Calculated properties

| Formula | Space group | Method | Result | observed |
|---|---|---|---|---|
| FeCoPt2 | I4/mmm | r2SCAN | magnetic moment at the Fe site 3.38 μB; magnetic moment at the Co site 2.13 μB; magnetic moment at the Pt site 0.38 μB | - |
| Y4ZnN3 | P63/mmc | r2SCAN | magnetic moment at the Zn site 0.11 μB | - |
| KCd2MnBr8 | P-1 | r2SCAN+U+rVV10 | magnetic moment at the Mn site 4.09 μB | - |
| Ti6InSb | Pm-3 | r2SCAN | magnetic moment at the Ti site 0.82 μB; magnetic moment at the Sb site -0.05 μB | - |
| VMnRuGa | P4mm | r2SCAN | magnetic moment at the V site -1.39 μB; magnetic moment at the Mn site 3.29 μB; magnetic moment at the Ru site 0.35 μB; magnetic moment at the Ga site -0.04 μB | - |
| Na2AcNpCl8 | P2/m | r2SCAN+rVV10 | magnetic moment at the Np site 3.76 μB | - |
| TlNpS2F | P2_1/m | r2SCAN+rVV10 | magnetic moment at the Np site 2.55 μB | - |
| ScTi2Fe9 | R-3m | r2SCAN | magnetic moment at the Sc site -0.50 μB; magnetic moment at the Ti site -1.24 μB | - |
| MgCr2Te4 | Fd-3m | r2SCAN+rVV10 | magnetic moment at the Cr site 3.17 μB; magnetic moment at the Te site -0.14 μB | - |
| Fe6Co2N | I4/mmm | r2SCAN | magnetic moment at the Co site 2.06 μB | - |
| Fe3Pt | Cmcm | r2SCAN | magnetic moment at the Pt site 0.51 μB | Fe3Pt (ordered fcc, Pm-3m): ordered moment 0.5 μB (for Pt) |
| CrTiTe4 | C2/m | r2SCAN+rVV10 | magnetic moment at the Cr site 2.96 μB; magnetic moment at the Ti site 0.04 μB | - |
| CaMg14Co | Pm | r2SCAN | magnetic moment at the Ca site -0.04 μB; magnetic moment at the Co site 1.89 μB | - |
| Rb2HgPuCl6 | P-1 | r2SCAN+rVV10 | magnetic moment at the Hg site -0.03 μB; magnetic moment at the Pu site 3.89 μB | - |
| Ba2YReO6 | Fm-3m | r2SCAN | magnetic moment at the Re site 0.92 μB; magnetic moment at the O site 0.03 μB | ordered moment 0.47 μB (powder, for Re, 6 K, elastic neutron scattering) |
| Sc6Mg2O | Fm-3m | r2SCAN | magnetic moment at the Sc site 0.09 μB | - |
| Ag2NiCr3Se8 | R-3m | r2SCAN | magnetic moment at the Ag site -0.06 μB; magnetic moment at the Ni site 0.42 μB; magnetic moment at the Cr site 2.86 μB | - |
| EuTi(BO3)2 | R-3 | r2SCAN | magnetic moment at the Eu site 6.59 μB; magnetic moment at the Ti site 0.20 μB | - |
| Ba3TlBr | P2_1/m | r2SCAN+rVV10 | magnetic moment at the Tl site -0.15 μB | - |
| La5Ge3 | P6_3/mcm | r2SCAN | magnetic moment at the Ge site -0.04 μB | - |
| Ce5NiPb3 | P6_3/mcm | r2SCAN | magnetic moment at the Ni site -0.20 μB; magnetic moment at the Pb site -0.07 μB | - |
| Ni2MnS4 | Imma | r2SCAN | magnetic moment at the Mn site 3.27 μB | - |
| MnFe3B4 | Pm | r2SCAN | magnetic moment at the Mn site 2.43 μB | - |
| TiNb3(PO4)6 | P1 | r2SCAN+U | magnetic moment at the Ti site 0.69 μB | - |